DFT results

* Zr4ScB4C3 [P-3m1, no. 164]: r²SCAN unscreened plasma frequency ωp from the r²SCAN functional 3.14 eV, electrical resistivity of a square nanowire 8 nm wide at room temperature (r2SCAN) 48.6 μΩ cm, phonon contribution to the resistivity at 77 K (Ziman formula, r2SCAN meta-GGA) 0.93 μΩ cm, Drude relaxation time at room temperature (r2SCAN) 23.6 fs, temperature coefficient of resistivity (TCR) due to electron-phonon scattering at room temperature 0.512 % per K, resistivity anisotropy ρ_max/ρ_min (r2SCAN) 1.32
* SnBa11SiAs8 [Iba2, no. 45]: HSE06 calculated bandgap energy 0.90 eV
* Pd2Co3O9 [P-1, no. 2]: r²SCAN V/N 9.4 Å³ per atom
* AlNOF4 [Pc, no. 7]: r²SCAN+rVV10 calculated bandgap energy 2.86 eV
* Te3O7 [C2/c]: HSE06+D3 V/N 12.7 Å³ per atom
* SnCa5GeTe3 [Amm2, no. 38]: r²SCAN magnetic moment per atom 0.00 Bohr magnetons per atom
* yttrium chloride [R-3c, no. 167]: QSGW lowest direct quasiparticle bandgap at the QSGW level 8.93 eV
* ZnMg3Sb4 [P2_1, no. 4], temperature: 300, bands: hse06, carriers: electrons, doping: 19: phonons at Γ and the response to a field (r²SCAN+rVV10) static dielectric constant εs (AMSET input) 20.7, effective POP energy 19 meV
* α-beryllium sulfate: r²SCAN+rVV10 bulk elastic modulus 39 GPa
* MnSc2S4 [Fd-3m]: r²SCAN V/N 21.3 Å³ per atom; vs experiment: volume 21.30 Å³/atom (diffraction)
* Al3BS6 [P21/c]: r²SCAN magnetic moment per atom 0.00 Bohr magnetons per atom
* lanthanum oxyselenide [P-3m1, no. 164], temperature: 300, grain: 50: Boltzmann equation in PET-MAD, on a structure that the potential relaxed and DFT didn't isotropic average of the lattice thermal conductivity κl at room temperature from MLP-based BTE calculations 8.26 W m-1 K-1, κL along the highest-κL direction (BTE, MLIP, 300 K) 8.76 W m-1 K-1, MLIP-BTE phonon thermal conductivity at room temperature, minimised over all directions 7.27 W m-1 K-1, max/min LTC anisotropy at room temperature (MLIP-BTE) 1.21, average lattice thermal conductivity without isotope scattering at room temperature from the Boltzmann transport equation with a machine-learned interatomic potential 8.40 W m-1 K-1, mode-averaged relative phonon linewidth ⟨Γ/ω⟩ (MLFF + BTE, 300 K) 1.82 %